Computed values

In-doped wurtzite Al₀.₆₇Sc₀.₃₃N with In on 2.08% of cation sites, fully relaxed, single Al₃₁Sc₁₆InN₄₈ SQS
functional: DFT-LDA
remark: not checked against measurements
lattice parameter a: 3.252 angstrom
c: 4.941 angstrom

Ca-Zr codoped zincblende GaN with 4.17% and 4.17% of the cations replaced, respectively, fully relaxed, single Ga₄₄Ca₂Zr₂N₄₈ SQS
functional: r2SCAN meta-GGA
remark: not checked against measurements
lattice parameter a: 4.550 angstrom

cubic cobalt aluminide (Pm-3m, #221)
functional: RPBE
lattice parameter a: 2.873 angstrom
expt.: a = 2.86 Å

NaNbO₃ with the perovskite structure, stress-free, space group Cc, pseudocubic axes a ≤ b ≤ c
functional: r2SCAN+rVV10
remark: functionals give different space groups
lattice parameter a: 3.894 angstrom
lattice constant b: 3.897 angstrom
lattice constant c: 3.897 angstrom
V/Z: 59.13 Å3